We ran r²SCAN on Si2BP (I-42d, No. 122) and found that its E_f is -0.20 eV/atom.
When Ba2VN3 (Cmce, No. 64) is calculated with HSE06, the calculated minimum direct band gap is 2.40 eV and the calculated band gap including spin-orbit coupling is 2.40 eV.
We ran r2SCAN+rVV10 on BaCr2O4 (P21/m) and found that its atomic volume is 12.8 A^3/atom. In experiments on BaCr2O4 (Pmmn), the volume is 13.37 Å³/atom (diffraction).
We ran r2SCAN+rVV10 on Rb3GaSb2 (Ibam, No. 72) and found that its E_f is -0.52 eV/atom.
When Mg2P2Se6 (R-3, No. 148) is calculated with G0W0 with spin-orbit coupling, the calculated VBM–CBM gap is 3.60 eV.
We ran the study of a defect (r2SCAN, against HSE06's band edges) on V_Ca in CaTiGeO5 (C2/c, No. 15) and found that its ΔHf of the defect at EF = E_VBM + Eg/2 in its most favorable growth limit is 1.69 eV.
When Li2ZnSnSe4 (Pc) is calculated with r²SCAN, the incompressibility is 35 GPa.
When CaRu4B4 (112) (I41/acd, No. 142) is calculated with the study of adsorption in HSE06 (starting from r2SCAN's structures), the adsorption energy E_ads of H at the HSE06 level is -1.032 eV.
When Ta3Tc (102) (P4/mmm, No. 123) is calculated with r²SCAN, the work function is 4.70 eV.
When Ni3Pt4 (I4/mmm) is calculated with r²SCAN, the E_f is -0.13 eV/atom.
We ran r²SCAN on chalcopyrite CuAlS2 and found that its E_f is -0.98 eV/atom.
We ran r2SCAN+rVV10 on KTb2CuS4 (130) (Cmcm, No. 63) (remark: 4f levels left out) and found that its electron affinity at the semilocal level is 3.27 eV and its semilocal ionization energy is 4.37 eV.
We ran PBE0 on CaNb4O11 (P6322) and found that its DFT-PBE0 energy gap Eg is 4.99 eV.
When Sr4BiO6 (R-3c) is calculated with HSE06, the calculated minimum direct band gap is 2.54 eV.
When ZrSb2 (I4/mcm, No. 140) is calculated with r²SCAN, the E_f is -0.60 eV/atom.
When CaPdAl (Pbcm, No. 57) is calculated with r²SCAN, the mean E_vac for a set of vacancies is 1.47 eV.
When Ir_Ge in Cu2GeO3 (Cc, No. 9) is calculated with the study of a defect (r2SCAN, against HSE06's band edges), the ΔHf of the defect at EF = E_VBM + Eg/2 in its most favorable growth limit is 1.03 eV.
We ran HSE06 on Li2MgGeO4 (Pmn21, No. 31) and found that its atomic volume is 10.8 A^3/atom.
We ran the study of doping limits (r2SCAN+rVV10, against HSE06's band edges) on MgCd2Se3 (Imm2, No. 44) and found that its upper limit of the Fermi level under n-type doping, measured down from the CBM is -0.57 eV, its p-type Fermi-level pinning energy above the valence-band maximum is 0.09 eV and its larger of the n-type and p-type doping limits is 0.09 eV.
We ran r2SCAN, against HSE06's band edges on Li_i in Sr2GeO4 (Pna21, No. 33) and found that its position of the defect's donor level below E_CBM is 0.98 eV and its energy separation between the deepest defect level and the nearest band edge is 0.98 eV.
When chalcopyrite ZnSnAs2 is calculated with HSE06+D3, the atomic volume is 24.4 A^3/atom. As measured, it has a volume of 25.04 Å³/atom (diffraction).
We ran r2SCAN+rVV10, against HSE06's band edges on Ni_i in ZrSnO3 (R-3, No. 148) and found that its position of the defect's donor level below E_CBM is 1.70 eV, its acceptor level position above Ev is 2.13 eV and its energy separation between the deepest defect level and the nearest band edge is 1.24 eV.
When KPd2Sb (011) (Pnma, No. 62) is calculated with r²SCAN, the energy of hydrogen adsorption with the regularized-restored SCAN (r²SCAN) functional is -0.63 eV, the CO adsorption energy (r2SCAN) is -1.78 eV and the r²SCAN adsorption energy difference ΔE_H − ΔE_CO is 1.15 eV.
When LiFeSnO4 (Imma, No. 74) is calculated with HSE06, the calculated minimum direct band gap is 3.03 eV, the mass density is 5.09 g/cm³ and the E_hull (compound itself excluded from the hull) is 39 meV atom⁻¹. Measurements on LiFeSnO4 (ramsdellite, Pnma) find a density of 5.32 g/cm³ (powder, high-temperature form).
We ran r2SCAN+rVV10 on RbCu2Sb2 (C2/m, No. 12) (remark: with spin-orbit coupling) and found that its E_hull (compound itself excluded from the hull) is 31 meV atom⁻¹.
When In2AlAs3 (I-4m2, No. 119) is calculated with DD-r2SCANH with spin-orbit coupling, the calculated VBM–CBM gap is 1.15 eV.
When Ba8Sr7WO4(O2)14 (P1, No. 1) is calculated with HSE06, the calculated minimum direct band gap is 3.19 eV.
When YPd4Si2 (Pnma, No. 62) is calculated with r²SCAN, the magnetization M is 0.00 Bohr magnetons per atom.
We ran HSEsol on Tl6MgCl8 (Fm-3m, No. 225) and found that its atomic volume is 32.9 A^3/atom.
When Ca8Ge7PO24 (P-1, No. 2) is calculated with r2SCANh, the mass density is 5.02 g/cm³ and the E_hull (compound itself excluded from the hull) is 176 meV atom⁻¹.
When LaZnAl (C2/m, No. 12) is calculated with r²SCAN, the mean E_vac for a set of vacancies is 1.55 eV.
When La12Ni6Hg (Im-3, No. 204) is calculated with r2SCAN+rVV10, the mass density is 7.16 g/cm³, the E_hull (compound itself excluded from the hull) is -16 meV atom⁻¹, the cohesion energy is 4.53 eV/atom and the DOS at the Fermi level is 0.91 per eV per atom.